Simulation summary

Q: What does DFT (r2SCAN) give for TaNbO5 [Cmcm]?
A: The volume per atom is 18.8 Å³/atom.

Q: What does PET-MAD-S 1.6 (machine-learned potential) give for ordered Ta0.5Nb0.5As0.375P0.625 [Pm]?
A: The volume per atom is 16.5 Å³/atom.

Q: What does MACE-MPA-0 (machine-learned potential) give for RbFeCl3 [P63/mmc] ((0001) biaxial strain, ε = -2%)?
A: The volume per atom is 25.6 Å³/atom.

Task: estimate the r2SCAN+rVV10 result for PdNi6Cu2Sn3 [P-3m1] ((0001) biaxial strain, ε = -4.5%).
Answer: volume per atom 12.4 Å³/atom

Q: What does DFT-PBEsol give for hcp La [P63/mmc] ((0001) biaxial strain, ε = -1.6%)?
A: The volume per atom is 33.8 Å³/atom.
When unstrained La (Fm-3m) is measured, the volume is 37.13 Å³/atom (diffraction).

Task: estimate the DFT (r2SCAN) result for TaSi2 [I4/mmm].
Answer: volume per atom 14.5 Å³/atom
In the lab, TaSi2 (P6422) shows a volume of 14.47 Å³/atom (diffraction).

Q: What does PET-MAD-S 1.6 (machine-learned potential) give for LiPb [Pmmn]?
A: The volume per atom is 23.5 Å³/atom.
When LiPb (R-3m) is measured, the volume is 22.21 Å³/atom (diffraction).

Task: estimate the PET-OMat-S (machine-learned potential) result for HfVCN [R3m].
Answer: volume per atom 10.6 Å³/atom